Crystal	Space group	System	Method	Remark	Result	lab value
Ag₃Cl₂Br	Immm	-	revPBE	without LO-TO splitting	highest zone-center phonon frequency 140 cm⁻¹	-
SbTeI (antimony telluride iodide)	P2₁/c	-	rev-vdW-DF2	-	volume 39.2 Å³ per atom	SbTeI (C2/m): volume 34.63 Å³/atom (diffraction)
MnS (manganous sulfide)	Cmc2₁	-	HSE06	-	calculated band gap 3.52 eV	-
InTiO₃	Pm3̄m	-	PBE	-	calculated band gap 0.00 eV	-
Mg₆ZnSe₇	R3̄m	-	r2SCAN+D3(BJ)-ATM	doubtful: it includes the strain energy of another functional's geometry	formation energy -1.34 eV per atom	-
CaMnF4	I4/mcm	-	PBEsol	doubtful	hole mass (harmonic mean over directions) 5.024 m_e	-
Co₂Pd₂SiGe	P3m1	-2.25% uniaxial strain parallel to [0001]	PBEsol	-	density of states within about 0.2 eV of the Fermi level 0.676 states/eV per atom; energy relative to the unstrained cell 2.140 meV/atom; uniaxial stress, positive in tension -2.318 GPa	-
Pt₃SeS₅	-	ultrathin sheet, biaxial in-plane strain ε = +1.5%	RPBE	doubtful	ionization potential 6.09 eV	-
ordered Ba₀.₅Sr₀.₅Bi₃	P4/mmm	-2% uniaxial strain parallel to [100]	PBE	doubtful	density of states within about 0.2 eV of the Fermi level 0.546 states/eV per atom; energy relative to the unstrained cell 0.368 meV/atom	-
CuSb4AlTe8	C2/m	+1% uniaxial strain along [010]	rev-vdW-DF2	-	longest distance from Sb to its first shell of neighbours 3.313 Å; mean transverse strain -0.327 %	-
Hf₂Zr₂CN₃	R3m	+1% uniaxial strain parallel to [0001]	PBEsol	-	volume 11.9 Å³ per atom	-
Ba₂AlNbO₆ (barium aluminum niobate)	P4/mmm	-	HSEsol	-	calculated band gap 1.59 eV	-
B2 ruthenium monoaluminide	Pm3̄m	ε_biax = +1.5% in the (001) plane	PBE	-	density of states within about 0.2 eV of the Fermi level 0.818 states/eV per atom; mean Fermi velocity 5.386 10⁵ m/s; energy relative to the unstrained cell 6.217 meV/atom; mean in-plane stress, positive in tension 4.765 GPa	-
monoclinic zirconium(IV) oxide	-	ε_biax = -1.5% in the (001) plane	BLYP	-	mean electron effective mass 1.48 electron masses	-
HgZnS2	P3m1	-	Stillinger-Weber (force field)	-	lowest optical phonon at the zone centre (negative if imaginary) 74.52 cm⁻¹	-
Cs₄Ni₂O₅	C2/c	-	PBE+U	-	net magnetic moment 0.00 μB per atom	-
K2BiSbF12	Cmmm	+1.5% uniaxial strain along [100]	PET-OMAD-S (machine-learned potential)	-	volume 17.7 Å³ per atom	-
YAlO3	Imma	at 2 GPa	HSE06@PBE	-	calculated smallest direct gap 6.301 eV	-
TiWCN	P3m1	-	PBEsol	-	lattice constant a 2.889 Å; lattice constant c 5.560 Å; density 10.65 g/cm³; mean distance to the nearest neighbour 2.159 Å; shortest distance from C to its first shell of neighbours 2.142 Å; longest distance from C to its first shell of neighbours 2.192 Å	-
anti-NiAs-type niobium(III) nitride	-	-	rSCAN	-	volume 10.9 Å³ per atom	volume 10.55 Å³/atom (diffraction)
NaLiTaNbO₆	C2	-	WC	doubtful	mean electron effective mass 3.13 electron masses	-
K₂VCS	P6̄m2	-	r²SCAN	doubtful: it includes the strain energy of another functional's geometry	formation energy 0.03 eV per atom	-
CoPtCu2	Cmmm	-	r²SCAN	doubtful: it includes the strain energy of another functional's geometry	formation energy 0.02 eV per atom	-
GeSi₆C₆Sn	R3m	-	MACE-MPA-0 (machine-learned potential)	-	volume 12.4 Å³ per atom	-